First-principles data

- MgTiFe4 in F-43m, no. 216, +0.5% uniaxial strain along [111]: r2SCAN+rVV10 (remark: doubtful) magnetic moment per atom 1.24 μB/atom
- AcMnTeO6 in P-31c: GGA-PBEsol magnetic moment per atom 0.44 μB/atom
- CoPt3 in C2/m, no. 12, spins parallel: SOGGA11 magnetic moment per atom 0.67 μB/atom [expt.: Co0.25Pt0.75 (Pm-3m): saturation moment per atom 0.61 μB]
- Sc3FeO6 in Cmc2_1, no. 36: LAK (remark: not the ground state) magnetic moment per atom 0.50 μB/atom
- TiFe4Ir in F-43m, no. 216, spins parallel: GGA-PBEsol magnetic moment per atom 1.09 μB/atom
- Fe3AlB4 in Pmmm: OFR2 magnetic moment per atom 0.46 μB/atom
- MnGa2Se4 in I-4, spins 90° spiral: HSE magnetic moment per atom 0.00 μB/atom
- Fe2Pt in P-3m1, at 20 GPa: LDA magnetic moment per atom 1.87 μB/atom
- Ti4Nb4Mo4CoCu3 in P-43m, no. 215: GGA-PBEsol magnetic moment per atom 0.07 μB/atom
- ordered Mg0.5Cd0.5CoNiIn in P-4m2, no. 115, at 4 GPa: GGA-PBEsol magnetic moment per atom 0.10 μB/atom
- MnPd8 in I4/mmm, spins alternating (110) planes: HSE magnetic moment per atom 0.00 μB/atom
- MnPt2Cd in P4/mmm: r²SCAN magnetic moment per atom 0.00 μB/atom
- Sc3NbCo4 in P4/mmm, no. 123: r²SCAN magnetic moment per atom 0.30 μB/atom
- Hf2MnCo3 in R-3m, no. 166, -1.5% biaxial strain in the (0001) plane, other dimensions held: LDA magnetic moment per atom 0.26 μB/atom
- Ce2RhGe in P2_1/m, no. 11: GGA-PBEsol magnetic moment per atom 0.14 μB/atom
- Hf5Mn4Cu in P4/mmm, no. 123, +2.4% uniaxial strain along [110]: HSEsol magnetic moment per atom 0.48 μB/atom
- Cr2Pt2AgAu3 in Fmmm, no. 69: LDA magnetic moment per atom 1.02 μB/atom
- CoPd4Al5 in P4/mmm, no. 123: GGA-PBEsol magnetic moment per atom 0.06 μB/atom
- Mn2Co3Si in P6_3/mmc, no. 194, on the lattice of Ti2Co3Si: GGA-PBEsol magnetic moment per atom 1.61 μB/atom
- Y2Co6Al3B in P-6m2, no. 187, -3% uniaxial strain along [0001], other dimensions held: GGA-PBEsol (remark: doubtful) magnetic moment per atom 0.00 μB/atom
- Hf2Co6B in Fm-3m, no. 225: r²SCAN magnetic moment per atom 0.32 μB/atom
- Pb2CoWO6 in Fm-3m, no. 225: GGA-PBEsol magnetic moment per atom 0.30 μB/atom
- Cs2MoI3Br3 in P-3m1, no. 164, +2% biaxial strain in the (0001) plane: rev-vdW-DF2 magnetic moment per atom 0.22 μB/atom
- NaCuCoTeSe in P3m1, no. 156, on the lattice of NaCuMnTeSe: r²SCAN magnetic moment per atom 0.55 μB/atom